Simulation summary

With HSE06, we obtain for LiTlCl4 [#112] a heat of formation of -1.15 eV/atom. With r²SCAN, we obtain for TlMn4AsS3 [#38] a total magnetic moment per atom of 0.00 μ_B/atom. When NaCrSi2O6 (C2/c) is measured, the density is 3.6 g/cm³ (kosmochlor, given as specific gravity). Calculations on kosmochlor (NaCrSi2O6) with r²SCAN yield a density of 3.59 g/cm^3, an energy relative to competing phases of -32 meV atom⁻¹ and an atomization energy per atom of 5.87 eV/atom. Calculations on MnGeO4 [I41md] (start: HSE06) with derived from spin-polarised G0W0 from HSE06 yield a G0W0 correction to the HSE06 band gap of 0.20 eV. Calculations on Zn2(OH)4·3H2O [#5] with r2SCAN+rVV10 yield an atomic volume of 7.8 Å3/atom. Calculations on V11Ga2Al3 [#115] with PBE yield a total magnetic moment per atom of 0.00 μ_B/atom. Calculations on IrTeBr [#164] with r2SCAN+D4 yield a density of 8.72 g/cm^3 and an energy relative to competing phases of 32 meV atom⁻¹. Calculations on Ba4Sr2Ta2O11 [#87] with HSE06 yield a theoretical band gap Eg of 3.49 eV. Calculations on Cs2BeSiO4 [#216] with HSE06 yield a theoretical band gap Eg of 7.16 eV. Calculations on BaB2O4 [P212121] with r²SCAN yield a heat of formation of -2.87 eV/atom. Calculations on K3As7 [#2] with DD-RSH-CAM with spin-orbit coupling yield a theoretical energy by which the lowest direct gap exceeds the band gap with the DD-RSH-CAM functional of 0.06 eV. With r²SCAN, we obtain for Mn3Ge2Te6 [P-31c] an atomic volume of 28.8 Å3/atom. Calculations on CaCo4O5 [I-4] with r2SCAN+U yield a heat of formation of -1.58 eV/atom. With r²SCAN, we obtain for FeIrO3 [R3c] a density of 9.35 g/cm^3 and an atomization energy per atom of 5.19 eV/atom. With PBE, we obtain for V7Ga [#229] a density of 6.53 g/cm^3, an energy relative to competing phases of 34 meV atom⁻¹, an atomization energy per atom of 5.11 eV/atom and a density of states at the Fermi energy of 1.29 per eV per atom. With PBE, we obtain for Pu2Pt3Au [#166] an atomic volume of 19.8 Å3/atom. Measurements on MnV2O6 (C2/m) find a volume of 11.39 Å³/atom (diffraction). With r2SCAN+U, we obtain for manganese metavanadate [#122] an atomic volume of 23.3 Å3/atom. Calculations on Eu2AsI [#166] with r²SCAN yield a heat of formation of -1.67 eV/atom. As measured, LaRu2P2 (I4/mmm) has a band gap of 0 eV (a metal, no gap). With r²SCAN, we obtain for LaRu2P2 [I4/mmm] a theoretical band gap Eg of 0.00 eV. Calculations on MnMoN [#109] with r²SCAN yield a total magnetic moment per atom of 0.00 μ_B/atom. With r²SCAN, we obtain for Rb2NbCl6 [#139] a theoretical band gap Eg of 0.45 eV. With r²SCAN, we obtain for ScSBr [#59] a total magnetic moment per atom of 0.00 μ_B/atom. Calculations on orthorhombic cobalt monophosphide with r²SCAN yield a max. atomic moment of 0.31 μ_B, a spontaneous magnetization of 0.15 T, an absolute value of the spin polarization at EF of 53 % and a ferromagnetic stabilization energy relative to the lowest competing magnetic order of 6.6 meV per magnetic atom. With HSE06, we obtain for Li2ZnTiO4 [#31] a theoretical band gap Eg of 6.01 eV. Measurements on NaGdS2 (R-3m) find a volume of 23.16 Å³/atom (293 K, diffraction). Calculations on sodium gadolinium sulfide [#166] with r²SCAN yield an atomic volume of 23.2 Å3/atom. With the Bethe-Salpeter equation (on r2SCAN's bands), we obtain for Sr2CaBr6 [Pbcn] (gap: HSE06) a Bethe-Salpeter binding energy Eb of the first singlet exciton of 0.819 eV. With r2SCAN+U+rVV10, we obtain for LiTiCl3 [#161] a density of 2.63 g/cm^3 and an energy relative to competing phases of 25 meV atom⁻¹. Measurements on ZnMn2O4 (I41/amd) find a formation enthalpy of -1337 kJ/mol (hetaerolite, 298.15 K). With r2SCAN+U, we obtain for zinc manganite [#141] a heat of formation of -1.97 eV/atom. With BEEF-vdW, we obtain for Ni2Te [#164] (compare: mixture) an E_f (BEEF-vdW) of -0.128 eV/atom, a BEEF-vdW ensemble standard deviation of the formation energy of 0.073 eV/atom, a spread in the energy relative to the mixture of competing phases of 33 meV atom⁻¹ and a proportion of ensemble members predicting it to be more stable than the competing-phase mixture of 59 %. Calculations on SrNi5GaP2 [#63] with r²SCAN yield a heat of formation of -0.65 eV/atom. Calculations on CsGa3As2Se2 [#119] with r2SCAN+rVV10 yield a heat of formation of -0.77 eV/atom. Calculations on LiTlCl2 [I4/mcm] with r2SCAN+rVV10 yield a density of 5.00 g/cm^3, an energy relative to competing phases of 40 meV atom⁻¹ and an atomization energy per atom of 3.28 eV/atom.